| Formula | Space group | System | Method | Cell volume per atom [Å³/atom] | measured |
|---|---|---|---|---|---|
| LaCu2 | No. 191 | uniaxial strain ε = +2.4% along [0001] | r2SCAN | 20.8 | unstrained LaCu2 (P6/mmm): volume = 20.76 Å³/atom (diffraction) |
| bcc gold | - | - | LDA | 16.9 | Au (Fm-3m): volume = 16.96 Å³/atom (diffraction) |
| rock-salt LaSe | Fm-3m | - | r2SCAN | 28.5 | volume = 27.82 Å³/atom (diffraction) |
| LaRu2Si2 | No. 139 | - | PBE | 18.1 | - |
| Mg2Si | Fm-3m | +2.4% uniaxial strain along [111] | r2SCAN | 21.5 | unstrained Mg2Si (Fm-3m): volume = 21.34 Å³/atom (diffraction) |
| HfMoCN | No. 156 | - | PET-OMAD-S (machine-learned potential) | 11.0 | - |
| B1 lithium fluoride | - | +1% biaxial strain parallel to (111) | PBEsol+D3(BJ) | 8.1 | unstrained LiF (Fm-3m): volume = 8.17 Å³/atom (diffraction) |
| zinc-blende GaP | F-43m | +1.6% biaxial strain in the (001) plane | PBEsol | 20.4 | unstrained GaP (F-43m): volume = 20.24 Å³/atom (diffraction) |